First-principles data

[DFT (PBE)] rhombohedral intermetallic TiAl in R3̄m, rhombohedral: E_form = -0.2 eV atom⁻¹ [experimental value: TiAl (P4/mmm): formation enthalpy = -72.81 kJ/mol]
[DFT (PBEsol)] tetragonal lead titanium tin oxide (Pb₂TiSnO₆) in P4mm, tetragonal, +1% biaxial strain in the (001) plane: atomic volume = 13 Å3/atom
[GFN1-xTB (tight binding)] trigonal ordered MoSe₀.₅S₁.₅ in P3m1, trigonal, +1.6% biaxial strain in the (0001) plane (remark: doubtful: it relaxed to a cell whose proportions differ from the given one's by over 8%): atomic volume = 19 Å3/atom
[revPBE+U] tetragonal sodium lanthanum tin oxide (NaLaSn₂O₆) in P4/mmm, tetragonal, at 12 GPa: elastic constant C33 = 343.3 GPa, elastic constant C44 = 60.57 GPa